* YTaC2 [R-3m]: TM enthalpy of formation -0.61 eV atom⁻¹
* NiCuAl2 [R3m]: r²SCAN intrinsic resistivity at 300 K 8.5 micro-ohm cm
* Ba4MgTe5 [R-3m]: r²SCAN enthalpy of formation -1.84 eV atom⁻¹
* TaRuCoPt [P2/m]: PET-OMat-S (machine-learned potential) highest Gamma-point phonon wavenumber of the calculated cell 237.1 1/cm
* RhPtZnIn [Pmmm]: GGA-PBEsol B0 185 GPa
* HfTiSn2C4 [P3m1], -3% (11-20) biaxial strain: PET-OMAD-S (machine-learned potential) average volume per atom 14.7 A^3/atom
* Zr2Ta2Rh [I4/mmm]: HSE (remark: doubtful: it includes the strain energy of another functional's geometry) enthalpy of formation -0.38 eV atom⁻¹
* MgIrCuGa [F-43m]: SG4 near-Fermi-level density of states (DOS, window half-width ≈ 0.2 eV) 0.372 states/eV per atom, Fermi velocity averaged over the Fermi surface 7.862 10⁵ m/s, G_Hill 33.51 GPa, E_Hill 93.69 GPa, stiffness matrix element C11 159.0 GPa, stiffness matrix element C12 149.5 GPa
* CuPN2 [I-42d]: GGA-PBEsol B0 225 GPa
* Ga2S2Te [Cc], uniaxial strain ∥ [100]: +3%, transverse dimensions constant: HSE largest S–ligand distance in the first coordination shell 2.384 Å
* Mn2B2Si [Cmmm], -2.4% (001) biaxial strain: HSE (remark: without LO-TO splitting) highest optical phonon frequency at Γ 1032 1/cm
* SiBr3 (hexabromodisilane) [R-3], pressure: 2 GPa: TASK calculated lowest direct bandgap 5.568 eV
* CdZn4Se2Te3 [R3m]: Stillinger-Weber (force field) softest optical mode frequency at q = 0 (negative if unstable) 37.34 1/cm
* Ca2N2S [C2/c]: GGA-PBEsol enthalpy of formation -1.20 eV atom⁻¹
* Cd2Zn3S3Te2 [R3m]: GGA-PBEsol softest optical mode frequency at q = 0 (negative if unstable) 24.39 1/cm
* rock-salt hafnium mononitride [Fm-3m], +2.4% axial strain in the [111] direction: OFR2 average volume per atom 11.5 A^3/atom [measured: unstrained HfN (Fm-3m): volume = 11.53 Å³/atom (diffraction)]